Crystal	Space group	Case	Functional	Remark	Result	measured
MoWS₂O₂	-	free-standing 2D crystal	revPBE	-	formation energy per atom -1.29 eV/atom	-
(11-20) trigonal GaInScN₃ surface	P3m1	4.8 Å thick film	DFT-PBEsol	-	surface formation energy 2.22 J/m2	-
(111) cubic Nb surface	Im-3m	4.8 Å thick film	optB88-vdW	-	DOS near EF (about ±0.2 eV) 0.917 states/eV per atom	-
monoclinic Cd₄Se₃Te	Cm	-	PBE+D3(BJ)	-	calculated largest gap near EF 0.388 eV; calculated energy gap between occupied and unoccupied states 0.388 eV	-
(10-10) WZ GaAs surface	-	3.4 Å thick film	RPBE+D3	-	EA 3.16 eV	GaAs (F-43m): electron affinity 4.07 eV (p-type)
(001) anti-rutile Ti₂N surface	-	7.6 Å thick film	DFT (r2SCAN)	doubtful: it includes the strain energy of another functional's geometry	surface formation energy 2.90 J/m2	-
orthorhombic AlGaTi₂	Pmmm	-	DFT-PBE	-	bulk elastic modulus 116 GPa	-
(10-10) rhombohedral AlInS₃ surface	R-3	5.5 Å thick film	DFT (LDA)	doubtful: it includes the strain energy of another functional's geometry	surface formation energy 0.49 J/m2	-
orthorhombic In₂SeS	Pmn2₁	-	PW91	doubtful: it includes the strain energy of another functional's geometry	mixing energy relative to InS and InSe in the Pnnm structure 4.900 meV per atom	-
monoclinic Sb₄Se₃Te₃	Cm	free-standing 2D crystal, thickness 1 layer	HSE06@PBE	doubtful	EA 4.35 eV	-
RuCoSi2Sb2	R3m	-	SevenNet-l3i5 (machine-learned potential)	-	elastic modulus C44 34.12 GPa	-
cubic Pb₃SnSe₄	Pm-3m	-	AM05	-	mixing energy relative to PbSe and SnSe in the Fm-3m structure 5.605 meV per atom	-
trigonal B₂NP	P3m1	neutral N(P) defect, 36-atom supercell, elemental reference states	DFT (LDA)	doubtful: it includes the strain energy of another functional's geometry	ΔEf -2.64 eV	-
(100) tetragonal Cu₂SrGe₂ surface	I4/mmm	6.3 Å thick film	DFT-PBE	doubtful	DOS near EF (about ±0.2 eV) 0.519 states/eV per atom	-
Sn2GeSiO8	Pmmm	-	MACE-MPA-0+D3(BJ) (machine-learned potential)	-	V/N 10.5 Å³ per atom	-
CdI2-type HfSe₂	-	free-standing 2D crystal, thickness 1 layer	PBE0@PBE	-	VBM depth below vacuum 6.29 eV	-
RuO2	P42/mnm	neutral C interstitial, 24-atom cell	DFT-PBE	-	maximum host-atom displacement 0.422 Å	-
monoclinic Mg₂Sr₃BaP₃Cl₃	Cm	-	SevenNet-0 (machine-learned potential)	-	frequency of the highest optical mode at Γ in the computed cell 362.9 1/cm	-
tetragonal Mo₂WCrO₁₂	P4	-	B3LYP	doubtful: the step to a band edge, which was taken from another method's bands, may not hold here	calculated bandgap energy 0.18 eV	-
orthorhombic CrWGe₂Si₂	Amm2	As(Si) defect (next to 3 Cr, 5 Ge and 2 W), on 1 of 12 sublattice sites	DFT-PBE	-	DOS near EF (about ±0.4 eV) 0.269 states/eV per atom	-
orthorhombic GaNi₂As	Pmn2₁	-	vdW-DF2	doubtful	total DOS at the Fermi energy 0.407 states/eV per atom	-
orthorhombic SnNiTi₂	Ama2	-	PW91	-	total DOS at the Fermi energy 0.911 states/eV per atom	-
(010) orthorhombic NiCoSi₂ surface	Pmc2₁	5.8 Å thick film	DFT (LDA)	-	electron work function 4.25 eV	-
orthorhombic Al₄ZnPd	I222	Mg(Zn) defect, (100)-oriented, in-plane biaxial strain of -1.2%, 1 of 4 sites doped	DFT-PBE	-	lattice parameter a 4.961 Å; lattice constant b 6.162 Å; lattice parameter c 6.373 Å; mean distance between the dopant and its 10 nearest neighbours 2.705 Å; relative change in mean atomic volume 1.205 %	-
4H-SiC	P63mc	(10-10) surface, 10.7 Å film, hydrogen-capped	HSE06@PBE	-	VBM depth below vacuum 5.60 eV	-
rhombohedral BiAgS₂	R-3m	-	PET-OMat-S+D3(BJ) (machine-learned potential)	-	V/N 28.0 Å³ per atom	BiAgS2 (P-3m1): volume 22.79 Å³/atom (diffraction)
orthorhombic Pt₂GeSi	Pmc2₁	neutral Geᵢ defect, 32-atom simulation cell	DFT-PBE	-	DOS near EF (about ±0.4 eV) 0.282 states/eV per atom	-
trigonal Zn₂STe	P3m1	-	DFT-PBEsol	-	lattice parameter a 4.032 Å; lattice parameter c 6.634 Å; density ρ 5.164 g cm⁻³; average distance from each atom to its closest neighbor 2.399 Å; shortest interatomic distance d_min 2.313 Å	-
InTe	-	free-standing 2D crystal	hybrid DFT (HSE06)	-	EA 3.63 eV	-
monoclinic Sc₂S₃	C2/m	-	PET-OMat-S (machine-learned potential)	-	formation energy per atom -1.92 eV/atom	Sc2S3 (Fddd): formation enthalpy -1171.5 kJ/mol (298 K)
monoclinic V₂AgLiCs₄O₈	Cm	-	r2SCAN+rVV10	doubtful	effective mass of electrons 4.15 m0	-
rhombohedral SnSiGe₂	R3m	B(Si) defect, on 1 of 7 sublattice sites	DFT-PBE	-	substitutional energy 1.07 eV	-